Calculated properties

Compound  Space group  System  Method  Remark  Formation energy [eV atom⁻¹]  measured
AgCd2InSe4  I-42m  -  r2SCAN+rVV10  -  -0.61  -
GeS2  P42/nmc  -  r2SCAN+rVV10  -  -0.37  GeS2 (P21/c): formation enthalpy -125 kJ/mol (at 298 K, by fluorine bomb calorimetry)
Sc4SiS2  Cmcm  -  r2SCAN  -  -1.49  -
V0.5Hf0.5B2  P6/mmm  random alloy  r2SCAN  -  -0.84  -
CdₓPd₁₋ₓSe (x = 0.625)  #186  randomly mixed alloy  r2SCAN+rVV10  The cell didn't keep the structure that is given, since its atoms moved up to 1.2 Å from their sites, the atoms of one kind of site moved 0.47 Å together and it was strained by 12%, so its values are those of a distorted form  -0.42  -
BaCa2Ir  Cmcm  -  r2SCAN+rVV10  -  -0.22  -
L12 Pt₃Pb  #221  -  r2SCAN  -  -0.12  -
Ni2SiO4  Pnma  -  r2SCAN+U  -  -2.05  formation enthalpy -329.4 kcal/mol (298 K, from 800-1100 C equilibria, heat capacity assumed equal to Fe2SiO4, CO/CO2 equilibrium)
AgScP₂Se₆  #163  -  r2SCAN+rVV10  -  -0.63  -
Bi₂S₁.₈₇₅Se₁.₁₂₅  #62  randomly mixed alloy  r2SCAN+rVV10  -  -0.44  -
cubic tungstia  -  -  r2SCAN  -  -2.27  formation enthalpy -843 kJ/mol (ReO3 type)
Cu₁₀Sn₃  #176  -  r2SCAN  -  0.03  -
12R-PbI2  R-3m  -  r2SCAN+rVV10  -  -0.73  PbI2 (trigonal, P-3m1): formation enthalpy -175.5 kJ/mol (298 K)
GeₓTi₁₋ₓO₂ (x = 0.619)  #136  randomly mixed alloy  r2SCAN  -  -2.37  -
(NiₓMg₁₋ₓ)₂V₂O₇ (x = 0.25)  #14  randomly mixed alloy  r2SCAN+U  -  -2.52  -
melilite-type Ba₂CuGe₂O₇  -  -  r2SCAN  -  -2.18  -